First-principles data

C9H5N (space group P-1, No. 2), at p = 1.5 GPa by r2SCAN+rVV10 => volume per atom 10 A^3/atom; vs measured: C9H5N (P-1) at ambient pressure: volume 11.28 Å³/atom (120 K, diffraction)
CH8N4O4Te (space group P-1) by PBEsol+D3(BJ) => calculated minimum direct band gap 2.799 eV
Ca2PdAu3Cd2 (space group P3m1), on the lattice of Ca2PdAu3In2 by HSEsol+SOC => calculated bandgap 0.0 eV
Al3CoTa2 (space group P6_3/mmc, No. 194) by PBEsol => enthalpy of formation -0.4 eV/atom
4H-zinc sulfide, +1% (11-20) biaxial strain by PBEsol => median optical transition energy 6.109 eV, E_strain 1.494 meV per atom, avg. in-plane stress (+ = tension) 1.379 GPa
zinc zirconate (ZnZrO3) (space group R3c, No. 161), fixed ZnTiO3 cell by PBEsol => elastic tensor component C33 264.9 GPa, elastic tensor component C44 64.86 GPa, Poisson's ratio (Voigt–Reuss–Hill average) 0.405, longitudinal wave velocity of the polycrystalline aggregate 7.205 km/s, shear sound speed (polycrystalline) 2.876 km/s, θ_D^el 446.9 K
Pd3Ba2As3 (space group Immm, No. 71) by PET-OMat-S (machine-learned potential) (remark: without LO-TO splitting) => highest-frequency Γ mode without LO–TO splitting 212 1/cm
La4OsRhFe2Si8 (space group Cm), +1.5% biaxial strain in the (001) plane by r2SCAN => volume per atom 19 A^3/atom
Eu2Zn2GeSn (space group P-6m2, No. 187) by HSE12s (remark: doubtful: it relaxed to a cell whose proportions differ from the given one's by over 8%) => magnetic moment 2.3 Bohr magnetons per atom
Ru2TiHf3 (space group Amm2, No. 38) by r2SCAN => volume per atom 18 A^3/atom
NiRbF6 (space group R-3m, No. 166) by LDA => enthalpy of formation -2.1 eV/atom
In4AsPSb2 (space group I-4), +1.5% shear strain between [001] and [110] by HSE12s => calculated minimum direct band gap 0.507 eV
CrRh2Te4 (space group C2/m) by r2SCAN (remark: doubtful: it includes the strain energy of another functional's geometry) => enthalpy of formation -0.4 eV/atom
FeLuC2 (space group P4/nmm, No. 129) by PBEsol+DMFT => maximum PM-phase persistent d-shell moment 0.545 Bohr magnetons, highest instantaneous on-site magnetic moment of the d electrons 1.812 Bohr magnetons, m*/m_band 1.595
VF4 (space group P21/c), no spin by vdW-DF-cx => calculated bandgap 0.0 eV
MgSr2I6 (space group C2/m, No. 12) by rev-vdW-DF2 => volume per atom 42 A^3/atom